DFT results

compound & symmetry & case & method & remark & result & expt. \\
\hline
Ga2Se2Te & #109 & +0.5% axial strain in the [001] direction & B3PW91 & - & calculated band gap Eg 2.9 eV & - \\
MoRuNi2 & #12 & - & GAM & - & volume per atom 13 Å³/atom & - \\
YAP (yttrium orthoaluminate) & - & -1.6% isotropic strain within the (001) plane & PET-MAD-S 1.6 (machine-learned potential) & - & strain energy Es 6.303 meV per atom; mean in-plane stress (negative in compression) -6.368 GPa & - \\
LiNbO3-type zinc metagermanate & #161 & -2% axial strain in the [11-20] direction & LDA & - & volume per atom 9 Å³/atom & - \\
Mg2CdNi3Zn2 & #71 & - & r2SCAN & - & wavenumber of the lowest-lying optical phonon at the Brillouin zone centre (negative if imaginary) 76.25 cm-1 & - \\
BaYAgSTeSe & #36 & - & r2SCAN & - & bulk modulus 47 GPa & - \\
CrB-type VB & Cmcm & -1.6% uniaxial strain along [010] & r2SCAN & - & distance from V to its farthest first-shell neighbor 2.279 Å; ⟨ε⊥⟩ 0.235 % & - \\
Pt2AuZn3 & P4/mmm & - & MACE-MPA-0 (machine-learned potential) & without LO-TO splitting & ω_max(Γ) 180 cm-1 & - \\
Fe2CuAl3 & #123 & - & LDA & - & average DOS within approximately ±0.2 eV of the Fermi level 0.835 states/eV per atom; spin polarization ratio near the Fermi energy -14.47 %; maximum spin magnetic moment on a single atom 0.116 Bohr magnetons & - \\
ZrV2Ga4 & #139 & - & r2SCAN & - & phonon-limited basal-plane resistivity at room temperature 39.08 uOhm cm; phonon contribution to the c-axis resistivity at room temperature 39.65 uOhm cm; λ 0.172; electron mean free path at room temperature 9.743 nm & - \\
monoclinic zirconium molybdate & #15 & -2% axial strain in the [100] direction & r2SCAN & - & strain energy Es 1.534 meV per atom; σ_uniaxial (tensile > 0) -1.810 GPa & - \\
TiGeSi & #12 & keeping the MoGeSi lattice & r2SCAN & - & calculated band gap Eg 0.0 eV & - \\
LiCO3 & #167 & - & LDA & - & volume per atom 9 Å³/atom & - \\
RaSnCl6 & #148 & - & HSE06+BSE & - & Eb (lowest direct exciton) 1.404 eV; first bright exciton energy EX 3.047 eV; index of refraction n at a wavelength of 589 nm accounting for electron-hole attraction 1.995 & - \\
NbRuIrCo & Pmmm & +1.6% biaxial strain in the (001) plane & PBEsol+SOC & - & average DOS within approximately ±0.2 eV of the Fermi level 0.857 states/eV per atom; average Fermi velocity 3.968 10⁵ m/s & - \\
YCu3Zn2 & #65 & - & PBEsol & without LO-TO splitting & ω_max(Γ) 273 cm-1 & - \\
HfZrTa2Si2 & I4mm & - & HSE06 & - & single-crystal elastic constant C33 347.2 GPa; single-crystal elastic constant C44 99.88 GPa; Hill-averaged Poisson ratio 0.303 & - \\
NaLiCa2AsP & #25 & 1:1 superlattice & PBEsol & doubtful & electron effective mass 0.55 m₀ & - \\
MnCo2Ga3 & #123 & -1.2% isotropic strain within the (110) plane & PBEsol & - & average DOS within approximately ±0.2 eV of the Fermi level 0.433 states/eV per atom; spin polarization ratio near the Fermi energy -5.11 %; maximum spin magnetic moment on a single atom 2.279 Bohr magnetons; strain energy Es 3.225 meV per atom; mean in-plane stress (negative in compression) -3.724 GPa & - \\
BaSrO4 & #65 & -0.5% isotropic strain within the (100) plane & r2SCAN & - & calculated band gap Eg 3.1 eV & - \\
MgLaPd2Si & #119 & - & r2SCAN & - & formation energy per atom -0.7 eV/atom & - \\
ScHfTi4 & P-6 & - & PBEsol & doubtful: the cell and its end members may not have kept one structure & mixing energy relative to ScTi5 and ScHf5 in the P-62m structure 20.32 meV per atom & - \\
PbGaAlS4 & #125 & - & LDA & - & volume per atom 22 Å³/atom & - \\
VWN2 & #189 & - & LDA & - & average DOS within approximately ±0.4 eV of the Fermi level 0.464 states/eV per atom & - \\
MgTl2Se4 & #166 & - & rVV10 & without LO-TO splitting & ω_max(Γ) 222 cm-1 & - \\
Zn2Sc2Zr & #139 & - & r2SCAN+SOC & - & volume per atom 20 Å³/atom & - \\
MgGeTeO6 & #149 & - & PBEsol & - & static dielectric constant κ 10 & - \\
AlSCl & P3m1 & - & HSE06+D3 & - & unit cell dimension a 3.623 Å; length of lattice vector c 6.323 Å; density 2.183 g cm⁻³; mean nearest-neighbour (NN) spacing 2.150 Å & AlSCl (orthorhombic): density = 1.87 g/cm³ \\
cinnabar-type CdTe & P3121 & - & r2SCAN & without LO-TO splitting & ω_max(Γ) 160 cm-1 & CdTe (F-43m): highest zone-centre phonon = 141 cm⁻¹ (Raman scattering) \\
Pd5Sn & #12 & +1.5% isotropic strain within the (010) plane & HSE12s & - & volume per atom 16 Å³/atom & - \\
Ga4GeSb2Te & #121 & - & r2SCAN & - & harmonic average of the effective mass of holes over crystal directions 0.074 m₀ & - \\
Hg4ZnS4Te & #44 & keeping the Cd4ZnS4Te lattice & PBEsol & without LO-TO splitting & ω_max(Γ) 284 cm-1 & - \\